DFT results

HgGeTe in C2/m, under an applied pressure of 1 GPa by SevenNet-l3i5 (machine-learned potential) (remark: doubtful: it relaxed to a cell whose proportions differ from the given one's by over 8%) -> volume 31 Å³/atom
Re3Ir intermetallic in Pm-3m, (001)-plane biaxial strain: -2% by r²SCAN -> volume 14 Å³/atom
TiSSe in Cm by rev-vdW-DF2 -> volume 20 Å³/atom
C18H10O2 in P2_1/c by rVV10 -> volume 10 Å³/atom
SbTaO4 in Cmc2_1 by r²SCAN -> volume 14 Å³/atom; vs observed: SbTaO4 (Pnna): volume = 13.37 Å³/atom (diffraction)
ZrTiSe4 in P2/m by r2SCAN+rVV10 -> volume 24 Å³/atom; vs observed: volume = 23.13 Å³/atom (diffraction)
Ga6AlP6As in R3m by GGA-PBEsol -> volume 20 Å³/atom
CsPdO6Br in P312, (11-20)-plane biaxial strain: +1.5% by HSE -> volume 17 Å³/atom
iron copper germanide (Fe2Cu3Ge) in P6_3/mmc by SevenNet-l3i5 (machine-learned potential) -> volume 13 Å³/atom
InTlF6 in R-3 by GGA-PBEsol -> volume 15 Å³/atom
SrBi4O6Br2 in I4/mmm by BEEF-vdW -> volume 21 Å³/atom
Pt5Zn intermetallic in P4/mmm by OFR2 -> volume 15 Å³/atom